Calculated properties

At the PET-MAD-S 1.6 (machine-learned potential) level, SnRhRuTi (F$\bar{4}$3m, #216) shows an atomic volume of 15 Å^3/atom.
According to DFT-PBEsol, GaInSb$_2$ (P3m1, #156) has an atomic volume of 32 Å^3/atom.
At the DFT-HSE06 level, Mn$_4$ZrHf (F$\bar{4}$3m, #216) (-0.5% uniaxial strain along [110]) (remark: doubtful) shows an atomic volume of 18 Å^3/atom.
According to vdW-DF3-opt2, MoB$_2$ (I4$_1$/amd, #141) has an atomic volume of 9 Å^3/atom. Experiment gives MoB2 (P6/mmm) a volume of 8.14 Å³/atom (diffraction).
At the PET-OMat-S (machine-learned potential) level, Sr2Cr2OS2F2 (I4/mmm) (at 12 GPa) shows an atomic volume of 15 Å^3/atom.
According to DFT-r2SCAN, BaSI (Immm, #71) has an atomic volume of 40 Å^3/atom.
According to SevenNet-0 (machine-learned potential), AgPS (Pnma, #62) (at 1.5 GPa) has an atomic volume of 21 Å^3/atom.
At the mBEEF level, Mg$_5$S$_4$Te (I$\bar{4}$m2, #119) shows an atomic volume of 24 Å^3/atom.
At the rVV10 level, HGaO2 (Cmc21) shows an atomic volume of 9 Å^3/atom. Experimentally, HGaO2 (Pnma) has a volume of 8.21 Å³/atom (303 K, diffraction).
According to DFT-r2SCAN, beta-SnTe (-1% biaxial strain in the (111) plane) has an atomic volume of 32 Å^3/atom. As measured, unstrained SnTe (Fm-3m) has a volume of 31.55 Å³/atom (diffraction).
According to BEEF-vdW, Ta$_2$SrBa$_3$O$_9$ (P$\bar{3}$m1, #164) has an atomic volume of 16 Å^3/atom. When Ta2SrBa3O9 (P63/mmc) is measured, the volume is 16.34 Å³/atom (diffraction).
According to rev-vdW-DF2, Zn$_2$Ni$_3$Mo (P4/mmm, #123) has an atomic volume of 12 Å^3/atom.